Calculated properties

According to r²SCAN, KHgF3 in Pm-3m has a magnetization M of 0.00 Bohr magnetons per atom. According to r²SCAN+rVV10, Cu2MgTiTe4 in P-42m has a B_0 of 28 GPa. At the r²SCAN level, Be31InPTe31 in P1 shows an average volume per atom of 22.8 Å³ per atom. According to a hybrid's calculation of manganese's light (HSE06 ΔSCF on r²SCAN+U's structure, scaled to measurement), CaPtTeO6 in P312 has an emission energy E_em of Mn²⁺ of 2.43 eV. According to an optimally tuned hybrid with spin-orbit coupling, ordered Li2CuAs0.5P0.5 in Pmn21 has a calculated band gap of 1.31 eV. At the r²SCAN level, Pd2In3 in P-3m1 shows a B_0 of 106 GPa. According to r²SCAN, a (1 2 1)-oriented Mn2C surface in Pbcn has a surface energy σ of 1.87 J/m². According to r²SCAN, a dilute Cu solute in ZnFe3N4 in P-43m has a Cu solution energy E_sol of 1.22 eV, a Cu dissolution enthalpy under solute-saturated conditions of 1.47 eV, a change in crystal volume on incorporating a single copper impurity of -2.9 Å3 and an enthalpy of solution at saturation relative to that from the pure element of 0.25 eV.